{"formula": "Ag2YBiS4", "sg": "R-3m", "xc": "PBE", "smallest principal value of the conduction-band effective mass tensor [mₑ]": 0.155, "largest principal value of the conduction-band effective mass tensor [mₑ]": 0.747, "m*_DOS,e [mₑ]": 0.245, "splitting between the lowest and next conduction bands at the conduction band minimum [eV]": 1.46, "minimum eigenvalue of the hole effective-mass tensor [mₑ]": 0.535, "highest hole effective mass in any crystal direction [mₑ]": 0.832}
{"formula": "monoclinic TlGe₃TeI₅", "sg": "No. 11", "xc": "optB86b-vdW", "enthalpy of formation [eV atom⁻¹]": -0.32}
{"formula": "hexagonal LiSrSb", "sg": "No. 194", "xc": "HSE06", "cell volume per atom [Å³/atom]": 28.0, "lab value": "LiSrSb (Pnma): volume = 27.29 Å³/atom (diffraction)"}
{"formula": "orthorhombic bismuth metasilicate", "sg": "No. 39", "xc": "r2SCAN", "computed smallest direct gap [eV]": 2.98}
{"formula": "orthorhombic W₂ReOs₄BeB₂", "sg": "No. 36", "xc": "r2SCAN", "ρ [g/cc]": 18.35, "energy above the convex hull of competing phases [meV atom⁻¹]": 178, "cohesive energy (E_coh) [eV atom⁻¹]": 7.28, "total density of states (TDOS) at EF [per eV per atom]": 0.61}
{"formula": "AuSiAs", "sg": "R3m", "xc": "r2SCAN+D4", "enthalpy of formation [eV atom⁻¹]": -0.09}
{"formula": "tetragonal KBiF₄", "sg": "No. 123", "xc": "r2SCAN+rVV10", "magnetic moment per atom [μB per atom]": 0.00}
{"formula": "RbK4Bi2", "sg": "R-3m", "xc": "r2SCAN+rVV10", "enthalpy of formation [eV atom⁻¹]": -0.49}